First-principles data

Compound & Space group & Case & Theory & Remark & Result & experiment \\
\hline
Hg$_{3}$S$_{2}$Te & #156 & - & LDA & - & wavenumber of the lowest-lying optical phonon at the Brillouin zone centre (negative if imaginary) 12.78 cm^-1 & - \\
Ti$_{2}$TaMoSi$_{4}$ & #25 & - & PET-OMAD-S (machine-learned potential) & - & wavenumber of the lowest-lying optical phonon at the Brillouin zone centre (negative if imaginary) 119.3 cm^-1 & - \\
BiSbBr$_{6}$ & - & sheet & PET-OMAD-S (machine-learned potential) & - & wavenumber of the lowest-lying optical phonon at the Brillouin zone centre (negative if imaginary) 28.14 cm^-1 & - \\
HfSiC$_{2}$ & #186 & - & PBEsol & - & wavenumber of the lowest-lying optical phonon at the Brillouin zone centre (negative if imaginary) 45.48 cm^-1 & - \\
wurtzite carborundum & - & - & PBEsol & - & wavenumber of the lowest-lying optical phonon at the Brillouin zone centre (negative if imaginary) 253.2 cm^-1; ⟨ε$_{∞}$⟩ 7.144; directionally averaged long-wavelength refractive index 2.673; n$_{e}$ − n$_{o}$ 0.071 & electronic permittivity 6.51 (in the basal plane, long-wavelength limit of Cauchy fit to measured indices), refractive index 2.6686 (2H, at 500 nm); SiC (hexagonal (synthetic moissanite), P63mc): size of the birefringence 0.043 (single crystal, at 589 nm) \\
AgLiSO$_{4}$ & #173 & at the lattice parameters of KLiSO$_{4}$ & PBE & - & wavenumber of the lowest-lying optical phonon at the Brillouin zone centre (negative if imaginary) -56.98 cm^-1; ⟨ε$_{∞}$⟩ 2.661; directionally averaged long-wavelength refractive index 1.631; n$_{e}$ − n$_{o}$ 0.014 & - \\
LiAuTe & #194 & - & BLYP & doubtful: it relaxed to a cell whose proportions differ from the given one's by over 8% & wavenumber of the lowest-lying optical phonon at the Brillouin zone centre (negative if imaginary) -136.8 cm^-1 & - \\
Fe$_{2}$CoNi & #25 & - & SevenNet-0 (machine-learned potential) & - & wavenumber of the lowest-lying optical phonon at the Brillouin zone centre (negative if imaginary) 70.00 cm^-1 & - \\
W2SeTe3 & - & sheet, +3% uniaxial strain in its plane, at right angles to a shortest lattice vector & PBE & - & wavenumber of the lowest-lying optical phonon at the Brillouin zone centre (negative if imaginary) 69.98 cm^-1 & - \\
Zn6GaAl3O12 & Cm & - & SevenNet-l3i5 (machine-learned potential) & - & wavenumber of the lowest-lying optical phonon at the Brillouin zone centre (negative if imaginary) 60.82 cm^-1 & - \\
LaScSi2O7 & C2 & on the lattice of LuScSi2O7 & PBE & - & wavenumber of the lowest-lying optical phonon at the Brillouin zone centre (negative if imaginary) 56.01 cm^-1 & - \\
KAu$_{3}$NI & #156 & - & PET-OMAD-S (machine-learned potential) & - & wavenumber of the lowest-lying optical phonon at the Brillouin zone centre (negative if imaginary) 34.89 cm^-1 & - \\
Li5Cl4Br & I4/mmm & at 12 GPa & PBEsol & - & wavenumber of the lowest-lying optical phonon at the Brillouin zone centre (negative if imaginary) 75.54 cm^-1 & - \\
KNa$_{2}$AgO$_{2}$ & #107 & - & MACE-MPA-0+D3(BJ) (machine-learned potential) & - & wavenumber of the lowest-lying optical phonon at the Brillouin zone centre (negative if imaginary) 94.97 cm^-1 & - \\
wurtzite gallium monoarsenide & #186 & - & PET-MAD-S 1.6 (machine-learned potential) & - & wavenumber of the lowest-lying optical phonon at the Brillouin zone centre (negative if imaginary) 63.61 cm^-1 & - \\
ScYSi2O7 & C2 & - & SevenNet-l3i5 (machine-learned potential) & - & wavenumber of the lowest-lying optical phonon at the Brillouin zone centre (negative if imaginary) 122.0 cm^-1 & - \\
Al$_{2}$NP & #156 & biaxially strained by -0.75% in the (10$\bar{1}$0) plane & PBE & - & wavenumber of the lowest-lying optical phonon at the Brillouin zone centre (negative if imaginary) 144.5 cm^-1 & - \\
InGa$_{2}$Sb$_{2}$As & #8 & - & PET-MAD-S 1.6 (machine-learned potential) & - & wavenumber of the lowest-lying optical phonon at the Brillouin zone centre (negative if imaginary) 52.15 cm^-1 & - \\
Cu$_{4}$ICl$_{3}$ & #215 & biaxially strained by -1% in the (111) plane & GFN1-xTB (tight binding) & - & wavenumber of the lowest-lying optical phonon at the Brillouin zone centre (negative if imaginary) 60.90 cm^-1 & - \\
ReSSe & #186 & - & PBE+D3(BJ) & - & wavenumber of the lowest-lying optical phonon at the Brillouin zone centre (negative if imaginary) 24.78 cm^-1 & - \\
K3Cl2Br & I4/mmm & - & PBE+D3(BJ) & - & wavenumber of the lowest-lying optical phonon at the Brillouin zone centre (negative if imaginary) 39.63 cm^-1 & - \\
Li$_{2}$IrIn & #216 & - & PBEsol & - & wavenumber of the lowest-lying optical phonon at the Brillouin zone centre (negative if imaginary) 151.9 cm^-1 & - \\
Ba$_{3}$HfTi$_{2}$O$_{9}$ & #99 & - & r²SCAN+rVV10 & - & wavenumber of the lowest-lying optical phonon at the Brillouin zone centre (negative if imaginary) -261.3 cm^-1 & - \\
GaAlO$_{3}$ & #161 & -2% strain applied along the [0001] axis & SevenNet-l3i5 (machine-learned potential) & - & wavenumber of the lowest-lying optical phonon at the Brillouin zone centre (negative if imaginary) 176.1 cm^-1 & - \\
tetragonal SrC2 & I4/mmm & +3% uniaxial strain along [110], other dimensions held & PBEsol+D4 & - & wavenumber of the lowest-lying optical phonon at the Brillouin zone centre (negative if imaginary) 155.2 cm^-1 & - \\
Hf$_{2}$SnGeO$_{8}$ & #65 & - & PBEsol & - & wavenumber of the lowest-lying optical phonon at the Brillouin zone centre (negative if imaginary) 81.85 cm^-1; ⟨ε$_{∞}$⟩ 4.609; directionally averaged long-wavelength refractive index 2.147 & - \\
SbAgSn$_{2}$Al$_{2}$ & #187 & - & PET-OMat-S (machine-learned potential) & - & wavenumber of the lowest-lying optical phonon at the Brillouin zone centre (negative if imaginary) -69.51 cm^-1 & - \\
SnGeSi$_{4}$ & #156 & - & r²SCAN & - & wavenumber of the lowest-lying optical phonon at the Brillouin zone centre (negative if imaginary) 64.14 cm^-1 & - \\
MgGa2S4 & Cccm & - & PET-OMat-S (machine-learned potential) & - & wavenumber of the lowest-lying optical phonon at the Brillouin zone centre (negative if imaginary) -91.54 cm^-1 & - \\
CuZnO2 & P3m1 & - & MACE-MPA-0 (machine-learned potential) & - & wavenumber of the lowest-lying optical phonon at the Brillouin zone centre (negative if imaginary) 67.86 cm^-1 & - \\
AlN (aluminium nitride) & #216 & biaxially strained by +1.6% in the (001) plane & PBEsol & - & wavenumber of the lowest-lying optical phonon at the Brillouin zone centre (negative if imaginary) 627.6 cm^-1; ⟨ε$_{∞}$⟩ 4.670 & unstrained AlN (zinc blende, F-43m): electronic permittivity 4.2 \\
ice VIII (dihydrogen monoxide) & #141 & biaxially strained by +0.5% in the (001) plane & PBE+D3(BJ) & - & wavenumber of the lowest-lying optical phonon at the Brillouin zone centre (negative if imaginary) 186.7 cm^-1; ⟨ε$_{∞}$⟩ 2.436 & unstrained H2O (ice, P63/mmc): electronic permittivity 1.72 (optical value) \\